Simulation summary

compound; space group; system; observed; method; remark; result
PbS; P2_1/m, monoclinic; under 1.5 GPa; -; DFT (r2SCAN); -; wavenumber of the lowest-lying optical phonon at the Brillouin zone centre (negative if imaginary) 34.19 cm^-1
ZrNi2Si2; I4/mmm, tetragonal; +2.4% biaxial strain parallel to (001); -; HISS; -; theoretical electronic band gap 0.00 eV
cubic CaGeO3 perovskite; -; -; CaGeO3 (Pnma): volume = 10.32 Å³/atom (diffraction); rigid-ion Morse (force field); -; volume per atom 10.5 Å³ per atom
InGa2AlO6; P1; -; -; PBE0; -; "maximum phonon frequency at Γ (simulation cell) 770.2 cm^-1; energy of mixing ΔE_mix (reference states: In3AlO6 and Ga3AlO6, both in space group R-3) 25.58 meV per atom"
Mg3Ga2O6; R3m, rhombohedral; -; -; DFT (LDA); -; harmonic mean of the directional hole effective masses 2.589 mₑ
CrB-type YGe; -; uniaxial [100] strain of -1.2%; -; MS-B86bl; -; volume per atom 22.6 Å³ per atom
wurtzite BP; P63mc; -; -; vdW-DF3-opt1; -; maximum phonon frequency at Γ (simulation cell) 801.8 cm^-1
TaVSi; Imma, orthorhombic; -; -; DFT-PBEsol; -; theoretical electronic band gap 0.00 eV
CsAg2F3; Immm, orthorhombic; -; -; evGW0@r2SCAN; -; theoretical smallest direct gap 4.167 eV
GaAl3N4; P3m1; +2.4% uniaxial strain along [0001], other dimensions held; -; DFT-PBEsol; -; "strain energy per atom 6.928 meV per atom; uniaxial stress (+ tensile, − compressive) 8.764 GPa"
Ti2PtCuAl2; P-6m2; -; -; DFT-PBEsol; -; bulk modulus K 152 GPa
Hf3ZrPd2; P4mm, tetragonal; -; -; DFT-PBEsol; -; bulk modulus K 145 GPa
Au2Al2SeS3; P1; -; -; hybrid DFT (HSE06); -; average nearest-neighbor distance around Se (CN = 4) 2.511 Å
IrLiIn2; Fm-3m, cubic; -; -; TPSS; -; E_f -0.31 eV/atom
Rb3OI; Pm-3m, cubic; -; -; WC; -; harmonic mean of the directional hole effective masses 0.986 mₑ
AuN2Te; P-1, triclinic; -; -; r2SCAN+D3(BJ); doubtful; harmonic mean of the directional hole effective masses 1.942 mₑ